compound & symmetry & case & functional & remark & result & expt. \\
\hline
Ta₃VO₁₀ & Pm & - & HSEsol & - & calculated smallest direct gap 2.715 eV & - \\
ThAl & Cmcm & +2.4% [100] uniaxial strain & PBEsol & - & frequency of the lowest Γ-point optical mode (negative values denote imaginary frequencies) 76.52 cm^-1 & - \\
La₄ZrSi₂O₁₂ & R-3 & -2.4% (0001) biaxial strain, out-of-plane dimension fixed & SevenNet-l3i5+D3(BJ) (machine-learned potential) & - & elastic strain energy 17.26 meV/atom; mean in-plane stress (negative in compression) -10.38 GPa & - \\
tetragonal BiOBr & P4/nmm & +1.5% [100] uniaxial strain & GW (G₀W₀@LDA) & - & calculated smallest direct gap 3.607 eV & unstrained BiOBr (P4/nmm): smallest direct gap = 3.0 eV (293 K, optical absorption) \\
Ca₂NF & P-3m1 & - & PBEsol & - & frequency of the lowest Γ-point optical mode (negative values denote imaginary frequencies) -25.79 cm^-1 & - \\
monoclinic wolframite ScNbO₄ & - & +1% biaxial strain parallel to (001) & r2SCAN & - & lattice parameter a 4.876 Å; cell parameter along the b axis 5.751 Å; length of lattice vector c 5.057 Å; calculated density 4.727 g/cm3; average nearest-neighbour interatomic distance 1.946 Å; min. O–1NN distance 1.886 Å & - \\
InGa₂P₂As & Imm2 & - & GFN1-xTB (tight binding) & - & average volume per atom 23.7 Å³ per atom & - \\
Tl₄AgScH₈ & Cmmm & - & PBE & - & average volume per atom 17.4 Å³ per atom & - \\
gamma TiAl & - & - & r2SCAN & - & density of states N(E) averaged over approximately EF ± 0.2 eV 0.806 states/eV per atom; mean magnitude of the group velocity on the Fermi surface 4.046 10⁵ m/s; G_VRH 77.54 GPa; Young's modulus E in the Hill approximation 191.8 GPa; elastic stiffness coefficient c11 212.4 GPa; elastic stiffness coefficient c12 64.66 GPa & TiAl (γ, P4/mmm): shear modulus = 70.1 GPa, Young's modulus = 175 GPa \\
MoSTe & - & sheet, +2% uniaxial strain along a shortest lattice vector, other dimensions held & PBE & - & electron band mass 0.64 mₑ & - \\
PtGe & Pnma & on the lattice of NiGe & PBE & - & density of states N(E) averaged over approximately EF ± 0.2 eV 0.211 states/eV per atom & - \\
K2Sn2O3 & I213 & +0.8% biaxial strain in the (111) plane & WC & - & average volume per atom 20.6 Å³ per atom & unstrained K2Sn2O3 (R-3m): volume = 21.28 Å³/atom (diffraction) \\
Al₄NPSb₂ & R3m & at 1 GPa & PBE & - & average volume per atom 22.2 Å³ per atom & - \\
WMoN2 & Cc & -3% biaxial strain in the (001) plane, other dimensions held & r2SCAN & - & density of states N(E) averaged over approximately EF ± 0.4 eV 0.339 states/eV per atom; elastic strain energy 44.72 meV/atom; mean in-plane stress (negative in compression) -24.87 GPa & - \\
W₃MoGe₂Si₆ & C2/m & -1% biaxial strain parallel to (100) & PET-OMat-S (machine-learned potential) & - & average volume per atom 13.9 Å³ per atom & - \\
Fe₂O₃ & R-3c & -4.5% biaxial strain parallel to (0001) & rigid-ion Morse (force field) & - & elastic strain energy 52.55 meV/atom; mean in-plane stress (negative in compression) -20.71 GPa & - \\
Pt₆GeSi₂ & P-62m & +2% biaxial strain parallel to (0001) & PBE & - & lattice parameter a 6.802 Å; length of lattice vector c 3.451 Å; calculated density 15.60 g/cm3; average nearest-neighbour interatomic distance 2.462 Å; min. Si–1NN distance 2.396 Å; longest Si bond length in the first coordination shell 2.396 Å & - \\
AuInSn & Cm & +1% biaxial strain parallel to (001) & LDA & - & longest Au bond length in the first coordination shell 2.882 Å; relative change in the (001) interplanar spacing -1.229 % & - \\
BaMnO3 & R3m & - & optB88-vdW & doubtful & hole eff. mass (directional harmonic avg.) 3.384 mₑ & - \\
KNi₂In₉ & P6/mmm & -2% biaxial strain parallel to (11-20) & PBEsol & - & lattice parameter a 8.607 Å; length of lattice vector c 4.219 Å; calculated density 7.166 g/cm3; average nearest-neighbour interatomic distance 2.768 Å; min. K–1NN distance 3.691 Å; longest K bond length in the first coordination shell 4.426 Å & unstrained KNi2In9 (P6/mmm): a = 8.791, c = 4.238 Å (293 K, diffraction) \\
Bi2Sb2SeTe5 & - & sheet, +3% uniaxial strain along a shortest lattice vector & RPBE & - & conduction band minimum below the vacuum level 4.53 eV & - \\
NbWSSe₃ & P3m1 & +2% biaxial strain parallel to (0001) & r2SCAN+D3(BJ) & - & lattice parameter a 3.414 Å; length of lattice vector c 12.66 Å; calculated density 7.092 g/cm3; average nearest-neighbour interatomic distance 2.535 Å; min. Nb–1NN distance 2.473 Å; longest Nb bond length in the first coordination shell 2.604 Å & - \\
ScAlN₂ & P3m1 & - & PET-OMat-S+D3(BJ) (machine-learned potential) & - & average volume per atom 12.3 Å³ per atom & - \\
CoNi₃O₄ & Cmmm & uniaxial strain ∥ [001]: +3%, transverse dimensions constant & PBE & - & density of states N(E) averaged over approximately EF ± 0.2 eV 0.588 states/eV per atom; spin polarization ratio near the Fermi energy -37.83 %; largest local spin magnetic moment μ_spin 2.490 Bohr magnetons; elastic strain energy 5.247 meV/atom; uniaxial tensile stress (negative in compression) 6.375 GPa & - \\
CdHgS₂ & R3m & - & PET-OMAD-S (machine-learned potential) & - & frequency of the lowest Γ-point optical mode (negative values denote imaginary frequencies) 30.22 cm^-1 & - \\
Ga₅AlN₆ & Cm & - & PBE & - & electron band mass 0.18 mₑ & - \\
Ge₃Si & P-6m2 & -1% [0001] uniaxial strain & PBE & - & frequency of the lowest Γ-point optical mode (negative values denote imaginary frequencies) 48.77 cm^-1 & - \\
WMo₆C₇ & P-6m2 & -0.8% biaxial strain parallel to (11-20) & r2SCAN & - & relative change in the (11-20) interplanar spacing 0.517 % & - \\
Ti3Nb2VN6 & Amm2 & - & PET-OMat-S (machine-learned potential) & - & frequency of the lowest Γ-point optical mode (negative values denote imaginary frequencies) 150.5 cm^-1 & - \\
LiC & Immm & -1% biaxial strain parallel to (001) & PBE & without LO-TO splitting & highest phonon wavenumber at q = 0 (without LO–TO splitting) 1890 cm^-1 & unstrained LiC (Immm): highest zone-centre phonon = 1872 cm⁻¹ (powder, Raman at room temperature) \\
rock-salt FeO & - & starting from the I4/mmm structure & BLYP & - & density of states N(E) averaged over approximately EF ± 0.2 eV 0.639 states/eV per atom; mean magnitude of the group velocity on the Fermi surface 3.040 10⁵ m/s; spin polarization ratio near the Fermi energy -98.90 %; largest local spin magnetic moment μ_spin 3.600 Bohr magnetons & ordered moment = 4.03 μB (for Fe, for the composition Fe₀.₉₉O, at 8 K, by neutron diffraction, on a powder) \\
Pt2S2SeTe & P3m1 & - & PBE & doubtful: it includes the strain energy of another functional's geometry & formation enthalpy 0.11 eV atom⁻¹ & - \\